* Ni1 Pt3 Si8 (Pm3̄m): r2SCAN volume per atom 15 Å^3/atom
* Al2 Mn2 Ni1 Ru1 Ti2 (P4̄m2): r2SCAN volume per atom 13 Å^3/atom
* Ga1 Mn2 (Fmmm): r2SCAN volume per atom 16 Å^3/atom
* NaAlAsO4F (C2/c): PBEsol volume per atom 11 Å^3/atom [experiment: volume = 10.93 Å³/atom (diffraction)]
* Y3AuZn2 (P-3m1): r2SCAN+SOC volume per atom 23 Å^3/atom
* Li4 Nb5 O32 Ta7 (P1): SevenNet-0+D3(BJ) (machine-learned potential) volume per atom 12 Å^3/atom
* ScGeTaO6 (P42nm): r2SCAN+D3(BJ) volume per atom 11 Å^3/atom
* Hf1 Nb1 Sn1 Ti1 (P4mm): PET-OMat-S (machine-learned potential) volume per atom 20 Å^3/atom
* Al1 Cu1 Pt1 Ti1 (F4̄3m): r2SCAN+SOC volume per atom 14 Å^3/atom
* Cu4 Si1 (I4/m): r2SCAN volume per atom 12 Å^3/atom
* InGaAsSb (P3m1): vdW-DF2 volume per atom 33 Å^3/atom
* copper zinc germanium selenide (Cu₂ZnGeSe₄) (Fmm2): PBEsol volume per atom 21 Å^3/atom [experiment: Cu2ZnGeSe4 (I-42m): volume = 21.73 Å³/atom (diffraction)]
* Al1 Bi1 O3 (Pcca): r2SCAN volume per atom 13 Å^3/atom
* Al1 Ni1 O4 (Pmmm): MACE-MPA-0 (machine-learned potential) volume per atom 9 Å^3/atom
* Hf2 Se5 Te3 (Pm): PBEsol volume per atom 26 Å^3/atom
* WSi3C4 (Fmm2): r2SCAN (remark: doubtful: the cells may be in different spin or electronic states, so their differences needn't come from the stated change) volume per atom 11 Å^3/atom
* Hg4SSeTe2 (P-4m2): PET-OMat-S (machine-learned potential) volume per atom 33 Å^3/atom
* Ag3 Cu1 (P6̄m2): PBEsol volume per atom 15 Å^3/atom
* Cd1 Mg1 S2 Se4 Zn4 (P1): HSE06 volume per atom 23 Å^3/atom
* Fe6 In2 Pb3 Sn1 (Imm2): PBEsol (remark: not the ground state) volume per atom 18 Å^3/atom
* As2 Cs2 Mg1 Pb1 (P4̄m2): PET-MAD-S 1.6 (machine-learned potential) volume per atom 35 Å^3/atom
* As3 Fe4 P1 Se4 (P1): MACE-MPA-0 (machine-learned potential) volume per atom 15 Å^3/atom
* Al8 Co1 Ni4 Rh1 (P2/m): r2SCAN volume per atom 13 Å^3/atom
* half-Heusler CePtBi: MS1 volume per atom 26 Å^3/atom